Simulation summary

## hcp Y (P63/mmc)
DFT (r2SCAN) results
volume: 33.5 A^3/atom
experiment: volume = 33.01 Å³/atom (diffraction)

## SnGe$_7$Si$_4$ (No. 156), +1% equibiaxial strain in (0001)
GFN1-xTB (tight binding) results
volume: 24.5 A^3/atom

## Rb$_2$NaFeF$_6$ (No. 225)
BLYP results
volume: 16.1 A^3/atom
experiment: volume = 15.15 Å³/atom (293 K, diffraction)

## Lu2ScAlO6 (I4/m), at 4 GPa
DFT (PBEsol) results
volume: 10.6 A^3/atom

## HfMoN$_2$ (No. 164)
DFT (PBE) results
volume: 11.0 A^3/atom

## WS$_2$ (No. 205)
DFT-LDA results
volume: 16.4 A^3/atom
experiment: WS2 (R3m): volume = 17.74 Å³/atom (diffraction)

## LaYAl$_2$O$_6$ (No. 121), -2% equibiaxial strain in (001)
DFT (PBE) results
volume: 10.5 A^3/atom

## Hf$_2$ZrTiO$_8$ (No. 21), +4.5% equibiaxial strain in (001)
DFT (PBEsol) results
volume: 13.7 A^3/atom